DFT results

cassiterite (tin dioxide), (001) surface, t_film = 6.5 Å by GGA-PBE -> ionisation energy 6.9 eV [measured: SnO2 (rutile, P42/mnm): ionisation energy = 8.5 eV]
Al₄PAs₂Sb (R3m, No. 160), (112̄0) surface, t_film = 6.1 Å by GGA-PBEsol -> ionisation energy 5.2 eV
BiSb₃S₂Te₄, nanosheet by HSE06@PBE -> ionisation energy 5.2 eV
CdI2-type hafnium diselenide, nanosheet, 1-layer by r2SCAN+rVV10 -> ionisation energy 5.9 eV
BAs (boron arsenide) (P6₃/mmc, No. 194), nanosheet, 5L by r²SCAN -> ionisation energy 5.2 eV
Sc2AlN3 (P-3m1), (10-10) surface, 8.1 Å film by PW91 -> ionisation energy 4.0 eV
1T-platinum diselenide (P3̄m1, No. 164), nanosheet, 2L by LDA -> ionisation energy 5.0 eV
half-Heusler titanium cobalt antimonide, (110) surface, t_film = 12.5 Å by LAK -> ionisation energy 4.4 eV